Computed values

CuCr4AlSe8 (F-43m, no. 216)
functional: HSE06
net magnetic moment μ: 0.9 Bohr magnetons per atom

indium germanate (In2Ge2O7) (Fd-3m, no. 227), uniaxial strain ∥ [110]: -1.2%
functional: PET-OMat-S (machine-learned potential)
cell volume per atom: 11 Å^3/atom
expt.: unstrained In2Ge2O7 (C2/m): volume 12.73 Å³/atom (300 K, diffraction)

Sn2Hg2S3Te (R3m, no. 160)
functional: r2SCAN
CBM effective mass: 0.13 m0

WOs2Ni (P4/mmm, no. 123)
functional: MACE-MPA-0 (machine-learned potential)
remark: without LO-TO splitting
highest Γ-point phonon frequency: 197 cm^-1

FeP2S4 (C2/m, no. 12)
functional: PBEsol
remark: without LO-TO splitting
highest Γ-point phonon frequency: 458 cm^-1

YScCTe (P63mc, no. 186)
functional: PET-OMAD-S (machine-learned potential)
remark: without LO-TO splitting
highest Γ-point phonon frequency: 458 cm^-1

CoNi4Ag3 (P4mm), -1.5% biaxial strain in the (100) plane
functional: EAM (force field)
cell volume per atom: 14 Å^3/atom

Pt3SSe3Te2 (Cm), +2% biaxial strain in the (001) plane, other dimensions held
functional: PBEsol
nearest-neighbor distance averaged over all atoms: 2.535 Å
shortest S–X distance (X in the first shell): 2.396 Å
longest S bond length in the first coordination shell: 2.459 Å